formula; space group; case; lab value; method; remark; result
CsFHg; P4/nmm, No. 129; -; -; PBEsol+D3; -; compression modulus 37 GPa
Pd3Cu; Pm-3m; -; -; vdW-DF2; doubtful; mean Fermi speed 2.766 10⁵ m/s
wurtzite BeS; -; -; BeS (F-43m): formation enthalpy -238 kJ/mol (298 K); rev-vdW-DF2; -; formation energy from the elements -1.23 eV atom⁻¹
In5As3S2O; Pmm2; -; -; r2SCAN meta-GGA; doubtful: the cell and its end members may not have kept one structure; ΔE_mix vs. Pmm2 In5As3S3 and Pmm2 In5As3O3 -8.284 meV per atom
PbGe13; I-4m2; -; -; HSE06 hybrid DFT; -; near-Fermi-level density of states (DOS, window half-width ≈ 0.4 eV) 0.033 states/eV per atom
CaMg2Sb2; P-3m1; at 2 GPa; -; DFT (PBEsol); -; compression modulus 51 GPa
AlGaInP3; Pmm2, No. 25; -; -; r2SCAN meta-GGA; doubtful; electron effective mass 0.36 mₑ
TlCdRhI6; P312; -; -; HSE06 hybrid DFT; -; formation energy from the elements -0.66 eV atom⁻¹
Na2S3ScSeY; Pm, No. 6; -; -; r2SCAN meta-GGA; without LO-TO splitting; highest Γ-point phonon frequency 300 cm-1
GaLaYZn; F-43m, No. 216; -; -; HSE06 hybrid DFT; -; computed bandgap energy 0.00 eV
Ni4GeSi; P4mm; -; -; vdW-DF3-opt2; -; average volume per atom 11.8 Å^3/atom
AlBaN3Si; P2_1, No. 4; -; -; GW (G0W0 from HSE06); -; computed minimum vertical band gap 4.748 eV
CaNiSn; P4/nmm, No. 129; -; -; r2SCAN+rVV10; -; average volume per atom 22.1 Å^3/atom
rock-salt MgSe; Fm-3m, No. 225; -; -; PET-OMat-S (machine-learned potential); -; average volume per atom 20.9 Å^3/atom
rhombohedral KNbO3; R3m; -; KNbO3 (P4mm): volume 12.98 Å³/atom (diffraction); r2SCAN meta-GGA; -; average volume per atom 13.0 Å^3/atom
AsFLaPt; P4/nmm, No. 129; -; -; DFT (PBEsol); -; formation energy from the elements -1.98 eV atom⁻¹
H6IrLa; R-3m, No. 166; -2.4% biaxial strain in the (11-20) plane; -; r2SCAN+D3(BJ); without LO-TO splitting; highest Γ-point phonon frequency 2180 cm-1
LuAuO2; R-3m; -; -; DFT (PBEsol); -; compression modulus 133 GPa
SnPbC2Si8; P1; -; -; DFT-LDA; -; near-Fermi-level density of states (DOS, window half-width ≈ 0.4 eV) 0.151 states/eV per atom
AsMoSb; C2/m, No. 12; -; -; HSE06 hybrid DFT; -; formation energy from the elements -0.05 eV atom⁻¹
Mn5Fe; P-62m; +3.38% shear strain between [11-20] and [1-100]; -; PET-OMat-S (machine-learned potential); without LO-TO splitting; highest Γ-point phonon frequency 286 cm-1
Al2PdPt; Fm-3m, No. 225; -; -; HSE06 hybrid DFT; doubtful: it includes the strain energy of another functional's geometry; formation energy from the elements -1.10 eV atom⁻¹
NiSe2; P-3m1; -; -; DFT-LDA; -; frequency of the lowest Γ-point optical mode (negative values denote imaginary frequencies) 121.3 cm-1
CsIr3Rb2Se6; Cm, No. 8; on the lattice of CsRb2Ir3S6; -; MACE-MPA-0 (machine-learned potential); -; frequency of the lowest Γ-point optical mode (negative values denote imaginary frequencies) 66.01 cm-1
NaAgIn2S4; I-4; -; -; r2SCAN+rVV10; -; hole effective mass (harmonic mean over directions) 0.625 mₑ
Mg2In2Se3Te2; P-3m1; -; -; rev-vdW-DF2; -; frequency of the lowest Γ-point optical mode (negative values denote imaginary frequencies) 25.72 cm-1
Li4CaN2; R-3m; -; -; HSE06 hybrid DFT; -; computed bandgap energy 0.00 eV
CuNbTi; P4/nmm, No. 129; -; -; DFT (PBEsol); -; "frequency of the lowest Γ-point optical mode (negative values denote imaginary frequencies) 103.7 cm-1; e-ph resistivity at 300 K (I ∥ ab) 19.11 micro-ohm cm; phonon-limited resistivity along the c axis at 300 K 48.16 micro-ohm cm; electron-phonon coupling strength λ 0.587; electron MFP at 300 K 3.628 nm"
ordered Mg0.5Cd0.5GeAs2; I-4, No. 82; at 2 GPa; -; PET-OMat-S (machine-learned potential); without LO-TO splitting; highest Γ-point phonon frequency 296 cm-1
IrNi3Rh5; P31m, No. 157; -; -; r2SCAN+rVV10; -; formation energy from the elements 0.05 eV atom⁻¹
ordered Sr0.5Ca0.5I2; P2/m, No. 10; -1% biaxial strain in the (100) plane; -; rVV10; -; frequency of the lowest Γ-point optical mode (negative values denote imaginary frequencies) 38.86 cm-1
SrAuCuGe2; I-4m2; +1.5% biaxial strain in the (001) plane; -; DFT-LDA; -; "near-Fermi-level density of states (DOS, window half-width ≈ 0.2 eV) 0.308 states/eV per atom; total energy per atom referenced to zero strain 3.056 meV per atom; average of the two in-plane principal stresses (tension taken as positive) 1.894 GPa"